Calculated properties

We ran strained cells' levels (r2SCAN, without spin-orbit coupling) on chalcopyrite MgGeP₂ and found that its deformation potential Ξ of the conduction band is 2.9 eV.
We ran r2SCAN+U with independent particles and r2SCAN+U's gap on Gd2Mo3O12 (C2/c) and found that its reciprocal dispersive power is 16.3, its variation of the optical absorption onset with polarisation is 0.03 eV, its ε_∞ (IPA) is 4.93, its abs. coeff. (589 nm) is 0.00 per μm and its theoretical maximum solar cell efficiency for a film 50 nm thick is 0.1 %.
When Li₂WO₄ (Fd3̄m, #227) (temperature: 300) is calculated with r2SCAN+U, the maximum directional κ_L at 300 K from the r2SCAN+U phonon Boltzmann transport equation is 1.93 W m-1 K-1, the directionally averaged isotopically pure lattice thermal conductivity κ_lat at 300 K from the Boltzmann transport equation with r²SCAN+U is 1.95 W m-1 K-1, the r2SCAN+U BTE 4ph share of heat-carrying phonon scattering at T = 300 K is 17.6 %, the mean free path at which the normalized cumulative κ_ph reaches 0.5 at 300 K in r²SCAN+U BTE calculations is 4.1 nm, the r2SCAN+U phonon thermal conductivity in the a direction at 300 K from Boltzmann transport theory is 1.93 W m-1 K-1 and the b-axis κ_L at 300 K from the phonon BTE with r2SCAN+U is 1.93 W m-1 K-1.
We ran DFT-HSE06 on Lu₃CuO₆ (P1̄, #2) and found that its optical permittivity ε_opt is 4.65, its min ω_opt(Γ) is 88 1/cm, its highest phonon frequency at Γ with the non-analytical term correction is 698 1/cm, its birefringence in the static limit is 0.865 and its wavenumber of the lowest infrared-active vibration is 88 1/cm.
We ran DFT-HSE06 on NaAcS2 (I41/amd) and found that its calculated direct band gap is 3.75 eV, its calculated E_g (with SOC) is 3.59 eV, its theoretical density is 4.68 g/cm3 and its formation energy with respect to competing phases is -35 meV atom⁻¹.
We ran DFT-r2SCAN on RhGa₂Si₂ (C2/m, #12) and found that its frequency increase Δω of the highest Raman mode on a linear contraction of 1% is 22.2 1/cm.
We ran DFT-r2SCAN on γ-ZrH (P4₂/mmc, #131) and found that its average interband ε_2 from 800 to 2500 nm is 23.1, its average C_abs/V of a small sphere in water (λ = 700–1350 nm) is 6.1 μm² per μm³ and its average C_abs/V of a small sphere in water (λ = 400–700 nm) is 16.6 μm² per μm³.
We ran DFT-r2SCAN on MoZn₇ (Fm3̄m, #225) and found that its heat of formation is -0.01 eV/atom.
We ran DFT-r2SCAN on Bi₂O₂Se (I4/mmm, #139) and found that its theoretical density is 9.43 g/cm3, its formation energy with respect to competing phases is -49 meV atom⁻¹ and its cohesive energy is 3.60 eV/atom.
We ran DFT-r2SCAN on Zr₃S (Cmcm, #63) and found that its atomic volume is 19.6 Å^3/atom.
We ran HSE06 with spin-orbit coupling where it matters, over all directions on Mg₂Al₂S₅ (P3̄m1, #164) and found that its m_e* is 0.45 m₀.
We ran DFT-HSE06 on InS (P6₃/mmc, #194) and found that its calculated band gap is 1.46 eV. Experimentally, InS (orthorhombic, Pnnm) has a band gap of 2.11 eV (single crystal, 10 K, optical absorption).
We ran r2SCAN+rVV10 on SrPtAs (P2₁3, #198) and found that its atomic volume is 23.6 Å^3/atom.
We ran a fit to the RPA's screening (on r2SCAN's bands) on Ca₂Ge (Fm3̄m, #225) and found that its inverse screening radius is 1.13 Å⁻¹.
When Ba₃Pd₄As₄ (C2/m, #12) is calculated with DFT-PBEsol, the smallest principal value of the phonon-limited resistivity tensor at 300 K is 83.47 μΩ-cm, the maximum-to-minimum directional resistivity ratio is 1.98, the ρ_ph(77 K) from Ziman's resistivity formula is 26.15 μΩ-cm, the relative temperature coefficient of the electron-phonon resistivity, d(ln ρ)/dT, at 300 K is 0.341 % per K, the Drude relaxation time at 300 K is 4.7 fs and the unscreened plasma energy ħω_p calculated with the PBEsol functional is 3.00 eV.
We ran DFT-r2SCAN on Sc₂CrGe₂ (P4/mbm, #127) (no spin) and found that its shear elastic modulus is 51.3 GPa and its elastic modulus (E) is 134 GPa.
When BiCdSe₂Br (Pnma, #62) is calculated with a photodiode's simulation (drift-diffusion, with HSE06's gap and AMSET on r2SCAN's bands), the bandwidth (BW) as a photodiode is 1.19 GHz, the product of 3 dB bandwidth and QE is 1.19 GHz, the photodiode saturation current density is 173.4 A/cm² and the photodiode quantum efficiency (QE) at 355 nm is 100 %.
When MgZnS₂ (P4̄m2, #115) is calculated with Boltzmann equation in the hybrid HSE06, the off-diagonal fraction κ_OD/κ_L at 300 K from phonon Boltzmann transport at the HSE06 level is 1.00 %, the ratio of maximum to minimum directional lattice thermal conductivity at 300 K from the Boltzmann transport equation with HSE06 is 1.25, the lowest principal lattice thermal conductivity κ_lat at T = 300 K with the HSE06 hybrid functional is 14.9 W m-1 K-1, the mean relative phonon linewidth at 300 K (BTE, HSE06) is 0.90 % and the average κ_L at 300 K (HSE06, BTE) is 17.45 W m-1 K-1.
When a (001)-oriented surface of SrIrIn₄ (Pmma, #51) is calculated with DFT-r2SCAN, the E_surf is 0.82 J/m^2.
We ran DFT-r2SCAN on Ca₂VO₃ (P3̄m1, #164) and found that its max. atomic moment is 2.15 Bohr magnetons, its μ_0M is 0.00 T and its energy gain of the FM state over the most stable alternative spin configuration is -135 meV per magnetic atom.
We ran Boltzmann equation in PET-MAD, on a structure that the potential relaxed and DFT didn't on AgZnInTe3 (Cm) (temperature: 300, grain: 20) and found that its relative weight of the Wigner coherence term in κ_lat at 300 K (BTE with an ML interatomic potential) is 2.24 %, its τ_4ph⁻¹/τ_tot⁻¹ for heat-carrying phonons at T = 300 K (machine-learned potential, Boltzmann equation) is 22.9 %, its MFP below which phonons contribute 50% of κ_lat at 300 K (ML potential, BTE) is 96.9 nm, its a-axis lattice thermal conductivity at 300 K (BTE, machine-learned potential) is 2.90 W m-1 K-1, its b-axis lattice thermal conductivity at 300 K (machine-learned interatomic potential, phonon BTE) is 2.91 W m-1 K-1 and its κ_ph ∥ c (300 K, BTE, ML potential) is 2.75 W m-1 K-1.
We ran RPBE against the same mixture relaxed again on In₃Se₄ (R3̄m, #166) (compare: mixture) and found that its ΔE_RPBE vs. competing-phase mixture is 19 meV atom⁻¹.
When a (102)-oriented surface of YSbO₄ (P1̄, #2) is calculated with DFT-r2SCAN, the E_surf is 1.31 J/m^2.
We ran r2SCAN with independent particles and HSE06's gap, at 589 nm on MnZrO₃ (R3c, #161) and found that its Δn at 589 nm (for hν < direct E_g) is 0.053 and its refractive index at 589 nm (for photon energies below the direct gap) is 2.10.
When MgHfB₄ (P6/mmm, #191) is calculated with DFT-PBEsol, the heat of formation is -0.57 eV/atom.
When a (011̄2)-oriented surface of Y₂(CN₂)₃ (R3̄c, #167) is calculated with DFT-r2SCAN, the E_surf is 0.54 J/m^2.
When AgPS (Pnma, #62) is calculated with r2SCAN+U, the heat of formation is -0.16 eV/atom.
We ran DFT-r2SCAN on Rb₃Ag₃P₂ (R3̄m, #166) and found that its theoretical density is 4.63 g/cm3, its formation energy with respect to competing phases is -51 meV atom⁻¹ and its cohesive energy is 2.60 eV/atom.
When Hf₃Te (I4̄, #82) is calculated with G0W0 from r2SCAN, the hot-electron lifetime at 2 eV (G0W0) is 6.2 fs, the hot-electron inelastic mean free path at 2 eV calculated with G0W0 is 1.0 nm, the hot-electron inelastic mean free path at 5 eV calculated with G0W0 is 0.2 nm, the G0W0 quasiparticle lifetime of holes 2 eV below the Fermi level is 3.4 fs and the G0W0 hole inelastic mean free path at 2 eV is 0.5 nm.
We ran perturbation theory (r2SCAN) on TiGeO₃ (R3̄, #148) and found that its optical dielectric constant (AMSET input) is 5.6.
When wurtzite-derived CdGeN₂ is calculated with r2SCAN+rVV10, the CB to CB+1 separation ΔE at the CBM k-point is 3.04 eV, the smallest separation ΔE_min to the next band for near-edge hole states is 0.00 eV, the smallest principal effective mass of holes is 0.89 m₀, the highest hole effective mass in any crystal direction is 3.59 m₀, the depth of the highest opposite-spin valence state below the valence band maximum is 0.00 eV and the energy separation between the highest and second-highest valence bands at the VBM k-point is 0.00 eV.
We ran strained cells' stresses (r2SCAN+rVV10) on stannite CuZn₂GaSe₄ (I4̄2m, #121) and found that its input longitudinal modulus for the AMSET calculation is 112 GPa.